Calculated properties

According to HSE06 with spin-orbit coupling where it matters, at 300 K, In1 Mg4 P1 Te4 in P21, #4 (carriers: holes) has a m*_DOS,h (HSE06) of 0.99 m_0.

According to r2SCAN, cubic BaZrO3 (ISPIN = 1) has a ΔH_f of -3.6 eV/atom. As measured, BaZrO3 (Pm-3m) has a formation enthalpy of -1780 kJ/mol (298 K, Barin's thermochemical tables).

According to r2SCAN+rVV10, Ca18 K2 Na4 O21 in P-3m1, #164 has a density of 3.11 g/cc, an energy relative to the most stable decomposition products of 46 meV per atom, a cohesive energy of the solid of 5.20 eV/atom and a density of states at the Fermi energy of 0.09 per eV per atom.

According to r2SCAN+rVV10, the (010) surface of Cs3Rb2C6 in C2221 has a γ_surf of 0.1 J/m².

At the r2SCAN level, Cd3 Cs2 S4 in Ibam, #72 shows a bulk modulus B_0 of 25 GPa.

At the r2SCAN level, a (1 1 0) slab of C1 Sc1 Ta1 in Imma, #74 shows an E_vac − E_F of 3.6 eV.

According to r2SCAN, a (1 0 2) slab of Nb1 Ru2 Sn1 in I4/mmm, #139 has a γ_surf of 1.9 J/m².

According to r2SCAN+rVV10, Ru1 Te1 Ti1 in F-43m, #216 has a density of 8.15 g/cc, an energy relative to the most stable decomposition products of 42 meV per atom and a cohesive energy of the solid of 5.39 eV/atom.

According to r2SCAN+rVV10, Cl1 Ge3 Sc2 in Cmcm, #63 has a density of 5.14 g/cc, an energy relative to the most stable decomposition products of 60 meV per atom, a cohesive energy of the solid of 4.66 eV/atom and a density of states at the Fermi energy of 0.25 per eV per atom.

According to the study of adsorption in the RPA (on RPBE's orbitals and r2SCAN+rVV10's structures), a (0 1 0) slab of K2 Te2 Zn1 in Ibam, #72 (sites: 1) has a RPA adsorption energy of H of 1.88 eV.

At the HSE06 level, CsCdScSeS2 in Cmc21 shows an average volume per atom of 28 Å^3/atom.

At the LDA level, a (1 1 -1) slab of Ba1 O4 Rb2 Si1 in C2/m, #12 shows a γ_surf of 0.4 J/m².

At the r2SCAN level, Li4 N3 Ta1 in Ibca, #73 shows a calculated min. direct gap of 3.29 eV.

At the r2SCAN level, a (0 1 1) slab of O5 P1 Ta1 in Pnma, #62 shows an ionization energy of 9.4 eV.

According to r2SCAN, Ca1 S2 Si1 Zr1 in P4/nmm, #129 has an average volume per atom of 20 Å^3/atom.

At the HSE06 level, Al5 Be1 Li4 Mg4 Na1 Te20 Zn5 in I-4, #82 shows a calculated bandgap of 2.7 eV.

According to r2SCAN+rVV10, Bi3 Nb5 Pb6 Se19 in Amm2, #38 has a density of 7.69 g/cc, an energy relative to the most stable decomposition products of -4 meV per atom, a cohesive energy of the solid of 4.15 eV/atom and a density of states at the Fermi energy of 0.26 per eV per atom.

At the r2SCAN level, Cs3 Cu1 O6 Ti2 in P1, #1 shows a bulk modulus B_0 of 15 GPa.

At the HSE06 level, Sc2ZrO5 in Cmcm shows a calculated bandgap of 6.2 eV.

According to r2SCAN, a (1 0 5) slab of Ni2 Si2 Sm1 in I4/mmm, #139 (ISPIN = 1) has an E_vac − E_F of 3.8 eV.

At the r2SCAN level, CoGa5O9 in P-1 shows a ΔH_f of -1.9 eV/atom.

According to r2SCAN+rVV10, Ge4 Se3 Te1 in Pmn21, #31 has an average volume per atom of 24 Å^3/atom.

According to r2SCAN+rVV10, a (0001) slab of Ag1 Al1 P2 S6 in P-31c, #163 has a γ_surf of 0.1 J/m².

According to r2SCAN, Ba2IrPtSi2 in P21 has a ΔH_f of -0.9 eV/atom.